G0W0 with the Bethe-Salpeter equation (from r2SCAN) run on tetragonal Ba4ZrTi3O12 in I4mm finished: theoretical optical gap by G0W0 and the Bethe-Salpeter equation = 3.32 eV, theoretical binding energy of the exciton that the optical gap counts = 0.48 eV
G0W0 with the Bethe-Salpeter equation (from r2SCAN) run on Y3GaO6 in Cmc21 (remark: estimated for the indirect exciton, with the direct one at 5.84 eV) finished: theoretical optical gap by G0W0 and the Bethe-Salpeter equation = 5.69 eV; vs experiment: band gap = 5.49 eV (powder, UV-visible absorption)
G0W0 with the Bethe-Salpeter equation (from r2SCAN) run on orthorhombic Ba2In2O5 finished: theoretical optical gap by G0W0 and the Bethe-Salpeter equation = 2.47 eV, energy of the lowest direct exciton by G0W0 and the Bethe-Salpeter equation = 2.47 eV, theoretical binding energy of the exciton that the optical gap counts = 0.20 eV; vs experiment: optical gap = 2.94 eV (at an unstated temperature, by diffuse reflectance spectroscopy, on a polycrystal)
G0W0 with the Wannier-Mott model (from r2SCAN) run on orthorhombic GaAlN2 in Pmc21 (remark: with the binding by the Wannier-Mott model) finished: theoretical optical gap by G0W0 and the Bethe-Salpeter equation = 4.75 eV, energy of the lowest direct exciton by G0W0 and the Bethe-Salpeter equation = 4.75 eV
G0W0 with the Bethe-Salpeter equation (from r2SCAN) run on cristobalite-type BAsO4 in I-4 (remark: estimated for the indirect exciton, with the direct one at 7.26 eV) finished: theoretical optical gap by G0W0 and the Bethe-Salpeter equation = 6.81 eV
G0W0 with the Wannier-Mott model (from r2SCAN) run on tetragonal In2GeSe in I-42d (remark: with the binding by the Wannier-Mott model) finished: theoretical optical gap by G0W0 and the Bethe-Salpeter equation = 0.39 eV, energy of the lowest direct exciton by G0W0 and the Bethe-Salpeter equation = 0.39 eV
G0W0 with the Bethe-Salpeter equation (from r2SCAN) run on β-Li2SnO3 (remark: estimated for the indirect exciton, with the direct one at 5.62 eV) finished: theoretical optical gap by G0W0 and the Bethe-Salpeter equation = 5.50 eV
G0W0 with the Bethe-Salpeter equation (from r2SCAN) run on orthorhombic LiSi2N3 in Cmc21 (remark: estimated for the indirect exciton, with the direct one at 7.18 eV) finished: theoretical optical gap by G0W0 and the Bethe-Salpeter equation = 6.73 eV; vs experiment: optical gap = 6.4 eV (the energy of exciton creation, at an unstated temperature, by diffuse reflectance)
G0W0 with the Bethe-Salpeter equation (from r2SCAN) run on hexagonal K3LaTe2O9 in P63/mmc finished: theoretical optical gap by G0W0 and the Bethe-Salpeter equation = 4.70 eV, energy of the lowest direct exciton by G0W0 and the Bethe-Salpeter equation = 4.70 eV, theoretical binding energy of the exciton that the optical gap counts = 1.02 eV
G0W0 with the Bethe-Salpeter equation (from r2SCAN) run on monoclinic BaTeO3 in P21/m finished: theoretical optical gap by G0W0 and the Bethe-Salpeter equation = 4.08 eV, energy of the lowest direct exciton by G0W0 and the Bethe-Salpeter equation = 4.08 eV, theoretical binding energy of the exciton that the optical gap counts = 0.70 eV; vs experiment: band gap = 3.7 eV (powder, diffuse reflectance)
G0W0 with the Bethe-Salpeter equation (from r2SCAN) run on Mg2SiSe4 in Pnma finished: theoretical optical gap by G0W0 and the Bethe-Salpeter equation = 3.60 eV, energy of the lowest direct exciton by G0W0 and the Bethe-Salpeter equation = 3.60 eV, theoretical binding energy of the exciton that the optical gap counts = 0.26 eV
G0W0 with the Bethe-Salpeter equation (from r2SCAN) run on orthorhombic CaTiO3 finished: theoretical optical gap by G0W0 and the Bethe-Salpeter equation = 3.92 eV, energy of the lowest direct exciton by G0W0 and the Bethe-Salpeter equation = 3.92 eV, theoretical binding energy of the exciton that the optical gap counts = 0.34 eV; vs experiment: band gap = 3.56 eV (perovskite)
G0W0 with the Wannier-Mott model (from r2SCAN) run on tetragonal GaAlSb2 in P-4m2 (remark: estimated for the indirect exciton, with the direct one at 1.37 eV, and with the binding by the Wannier-Mott model) finished: theoretical optical gap by G0W0 and the Bethe-Salpeter equation = 1.23 eV
G0W0 with the Wannier-Mott model (from r2SCAN) run on monoclinic Ga2Te3 in Cc (remark: estimated for the indirect exciton, with the direct one at 1.78 eV, and with the binding by the Wannier-Mott model) finished: theoretical optical gap by G0W0 and the Bethe-Salpeter equation = 1.58 eV; vs experiment: Ga2Te3 (defect zincblende, F-43m): band gap = 1.35 eV
G0W0 with the Bethe-Salpeter equation (from r2SCAN) run on trigonal BaZrTeO6 in P-31c finished: theoretical optical gap by G0W0 and the Bethe-Salpeter equation = 4.60 eV, energy of the lowest direct exciton by G0W0 and the Bethe-Salpeter equation = 4.60 eV, theoretical binding energy of the exciton that the optical gap counts = 0.87 eV
G0W0 with the Wannier-Mott model (from r2SCAN) run on monoclinic Hg2ZnTe3 in Cc (remark: with the binding by the Wannier-Mott model) finished: theoretical optical gap by G0W0 and the Bethe-Salpeter equation = 0.49 eV, energy of the lowest direct exciton by G0W0 and the Bethe-Salpeter equation = 0.49 eV
G0W0 with the Bethe-Salpeter equation (from r2SCAN) run on monoclinic BiTeO4 in Cc (remark: estimated for the indirect exciton, with the direct one at 3.89 eV) finished: theoretical optical gap by G0W0 and the Bethe-Salpeter equation = 3.81 eV
G0W0 with the Bethe-Salpeter equation (from r2SCAN) run on cubic BaZrO3 in Pm-3m (remark: estimated for the indirect exciton, with the direct one at 5.14 eV) finished: theoretical optical gap by G0W0 and the Bethe-Salpeter equation = 4.83 eV; vs experiment: band gap = 5.3 eV (cubic perovskite)
G0W0 with the Wannier-Mott model (from r2SCAN) run on perite PbBiO2Cl (remark: with the binding by the Wannier-Mott model) finished: theoretical optical gap by G0W0 and the Bethe-Salpeter equation = 3.34 eV, energy of the lowest direct exciton by G0W0 and the Bethe-Salpeter equation = 3.36 eV; vs experiment: optical gap = 2.45 eV (at an unstated temperature, by diffuse reflectance, on a powder)
G0W0 with the Bethe-Salpeter equation (from r2SCAN) run on cubic Mg3ZnO4 in Pm-3m (remark: estimated for the indirect exciton, with the direct one at 6.11 eV) finished: theoretical optical gap by G0W0 and the Bethe-Salpeter equation = 4.82 eV
G0W0 with the Wannier-Mott model (from r2SCAN) run on orthorhombic CdAlSbS in Pmn21 (remark: with the binding by the Wannier-Mott model) finished: theoretical optical gap by G0W0 and the Bethe-Salpeter equation = 1.60 eV, energy of the lowest direct exciton by G0W0 and the Bethe-Salpeter equation = 1.63 eV
G0W0 with the Bethe-Salpeter equation (from r2SCAN) run on beta-GaO(OH) in Pmn21 finished: theoretical optical gap by G0W0 and the Bethe-Salpeter equation = 5.73 eV, energy of the lowest direct exciton by G0W0 and the Bethe-Salpeter equation = 5.73 eV, theoretical binding energy of the exciton that the optical gap counts = 0.29 eV; vs experiment: GaO(OH) (α, Pnma): optical gap = 5.27 eV (direct allowed transition, sol-gel dip-coated film on quartz, UV-VIS absorption)
G0W0 with the Bethe-Salpeter equation (from r2SCAN) run on tetragonal PtSnO4 in I41md finished: theoretical optical gap by G0W0 and the Bethe-Salpeter equation = 2.06 eV, energy of the lowest direct exciton by G0W0 and the Bethe-Salpeter equation = 2.10 eV, theoretical binding energy of the exciton that the optical gap counts = 0.47 eV
G0W0 with the Bethe-Salpeter equation (from r2SCAN) run on tetragonal LuPaO4 in P4/mmm (remark: estimated for the indirect exciton, with the direct one at 4.84 eV) finished: theoretical optical gap by G0W0 and the Bethe-Salpeter equation = 4.62 eV